Calculated properties

We ran r²SCAN on NaKTeS<sub>2</sub> (Cmc2<sub>1</sub>) and found that its cell volume per atom is 26.9 Å³/atom.

When K<sub>4</sub>H<sub>4</sub>O (Fmm2) is calculated with rev-vdW-DF2, the cell volume per atom is 19.9 Å³/atom.

We ran r2SCAN+rVV10 on HfMg<sub>2</sub>B<sub>6</sub> (P6/mmm) and found that its cell volume per atom is 9.7 Å³/atom.

When Ni<sub>2</sub>La<sub>4</sub>CaN<sub>3</sub> (Amm2) is calculated with r²SCAN, the cell volume per atom is 19.8 Å³/atom.

Measurements on Na2Al2O(BO3)2 (P-31c) find a volume of 11.78 Å³/atom (diffraction). When Na2Al2O(BO3)2 (P-31c) is calculated with r²SCAN, the cell volume per atom is 11.8 Å³/atom.

We ran r²SCAN on Cd<sub>4</sub>RhCsAs<sub>2</sub> (P4/mmm) and found that its cell volume per atom is 26.5 Å³/atom.

When potassium graphite (KC<sub>8</sub>) (Fmmm) is calculated with r²SCAN, the cell volume per atom is 12.5 Å³/atom.

When HfTl<sub>2</sub>As<sub>2</sub>O<sub>6</sub> (R-3m) is calculated with HSE, the cell volume per atom is 17.7 Å³/atom.

We ran r²SCAN on Ti<sub>5</sub>ON<sub>4</sub> (I4/mmm) and found that its cell volume per atom is 9.5 Å³/atom.

In experiments on ZrSiTe (P4/nmm), the volume is 21.58 Å³/atom (diffraction). We ran r²SCAN on zirconium silicon telluride (ZrSiTe) (P4/nmm) and found that its cell volume per atom is 23.3 Å³/atom.

When AgAlCl4 (I-42m) is calculated with r2SCAN+rVV10, the cell volume per atom is 25.3 Å³/atom.

In the lab, ZrCl (R-3m) shows a volume of 22.37 Å³/atom (diffraction). When zirconium monochloride (ZrCl) (P-3m1) is calculated with rev-vdW-DF2, the cell volume per atom is 22.0 Å³/atom.